* CaMgSn2S4 in R3m: r2SCAN+rVV10 crystallographic density D$_x$ 4.00 g cm⁻³, E$_{coh}$ per atom 4.12 eV atom⁻¹
* PbSnGe2Te4 in Cm: HSE total magnetic moment per atom 0.0 Bohr magnetons per atom
* Ta$_2$SnCoO$_8$ in No. 71: r2SCAN+U (remark: without LO-TO splitting) ω$_{max}$(Γ) 822 cm-1
* AlSb in No. 186: r2SCAN+rVV10 mean atomic volume 29 Å³ per atom [expt.: AlSb (F-43m): volume 28.86 Å³/atom (diffraction)]
* Li$_2$KAs in No. 59: HSE calculated smallest direct gap 1.38 eV
* AlTe in No. 194, temperature: 300, bands: hse06, carriers: electrons, doping: 19: phonons at Γ and the response to a field (r2SCAN+rVV10) AMSET input static dielectric constant ε$_0$ 8.5, polar phonon effective energy ħω_eff 36 meV
* OsHo$_3$O$_7$ in No. 20: HSE phonon MFP at 50% of cumulative κ$_L$ at 300 K from the HSE06 Boltzmann transport equation 27.9 nm, relative contribution of four-phonon processes to the scattering of heat-carrying modes at 300 K, from the Boltzmann transport equation with HSE06 22.6 %
* (01$\bar{1}$2)-oriented NbTaScCaO$_3$N$_3$ surface in No. 146: r²SCAN γ$_{surf}$ 1.4 J m-2
* BiCdO2F in Pnma: r2SCAN+rVV10 mean atomic volume 16 Å³ per atom
* BiKO$_3$ in No. 167: r²SCAN crystallographic density D$_x$ 6.74 g cm⁻³, E$_{hull}$ (compound itself excluded from the hull) 64 meV atom⁻¹, E$_{coh}$ per atom 3.56 eV atom⁻¹
* Nb$_2$Ta$_4$C$_5$ in No. 12: r²SCAN total magnetic moment per atom 0.0 Bohr magnetons per atom
* GaGe$_2$SbTe$_6$ in No. 1: r2SCAN+rVV10 compression modulus 25 GPa